Computed values

SiO2 [R32], substitutional Ga impurity at the Si site, 1 in every 9 substituted; DFT (PBE); lattice parameter c: 7.923 angstrom; ⟨dNN⟩ (dopant site, 4-fold coordination): 1.842 angstrom; lattice volume change on a per-atom basis: 3.545 %
MoC (10-10) [P63/mmc], d_slab = 5.0 Å; DFT (PBEsol); γ_surf: 2.64 J/m2
NbTa2N3 [Amm2], substitutional C impurity at the N site (next to 2 Nb and 4 Ta), 1 in every 15 substituted; MACE-MPA-0 (machine-learned potential); substitution energy: 1.91 eV
CrNi3 [P-6m2], (11-20) surface, 4.9 Å film; MEAM (force field); γ_surf: 1.98 J/m2
LuScSi2O7 [C2], neutral O vacancy (site 1 of 4), 33-atom cell, from the pure elements; DFT (PBE) (remark: doubtful: it includes the strain energy of another functional's geometry); energy of formation: 5.87 eV
Mg2GeO4 [I-42d]; rigid-ion Morse (force field); volume per atom: 12.4 A^3/atom [lab value: Mg2GeO4 (Fd-3m): volume = 10.01 Å³/atom (diffraction)]
LaY3Ta2Nb2O16 [C2]; DFT (PBEsol); volume per atom: 12.4 A^3/atom
MoW2Si6 (001) [C222], d_slab = 6.6 Å; DFT (PBEsol); γ_surf: 2.33 J/m2